| Compound | Space group | System | Theory | Result | experiment |
|---|---|---|---|---|---|
| YHBrI | P63mc | at 2 GPa | r2SCAN+rVV10 | calculated minimum direct energy gap 3.682 eV | - |
| ZnMoO4 | P2/c | -1.5% biaxial strain in the (100) plane | HSE06 hybrid DFT | calculated minimum direct energy gap 3.815 eV; strain-induced change in total energy 3.719 meV atom⁻¹; mean biaxial stress (tension positive) -3.663 GPa | unstrained ZnMoO4 (P2/c): band gap 3.17 eV (powder, diffuse reflectance) |
| potassium hexafluorotantalate (KTaF6) | No. 166 | keeping the TlTaF6 lattice | CAM-B3LYP+SOC | calculated minimum direct energy gap 11.81 eV | - |
| HfCa4Ge3O12 | No. 2 | - | evGW0@r2SCAN | calculated minimum direct energy gap 5.868 eV | - |
| CaTl2I4 | C2/m | - | HSE06 hybrid DFT | calculated minimum direct energy gap 3.547 eV | - |
| tellurium dioxide (TeO2) | No. 43 | uniaxial [010] strain of +1% | GLLB-SC | calculated minimum direct energy gap 6.040 eV | unstrained TeO2 (alpha-TeO2 (paratellurite), P41212): smallest direct gap 3.79 eV (powder, diffuse reflectance spectroscopy) |
| SiO2 | I-4 | - | HSEsol | calculated minimum direct energy gap 7.503 eV | SiO2 (P42/mnm): optical gap 8.75 eV (single crystal, 290 K, optical absorption threshold) |
| FeO4 | No. 121 | under 6 GPa | r2SCAN+rVV10 | calculated minimum direct energy gap 0.666 eV | - |
| ordered Ga0.25Al0.75P0.25As0.75 | No. 8 | biaxially strained by -0.5% in the (010) plane | LDA+SOC | calculated minimum direct energy gap 1.370 eV | - |
| LaLi2KP2 | No. 164 | - | SCAN0 | calculated minimum direct energy gap 2.911 eV | - |
| Bi3SbS4Br4 | No. 1 | biaxially strained by -1.2% in the (100) plane | TASK | calculated minimum direct energy gap 2.487 eV | - |
| ordered Cs0.25K0.25Rb0.5MgP | No. 107 | biaxially strained by +1% in the (100) plane | TASK | calculated minimum direct energy gap 3.400 eV | - |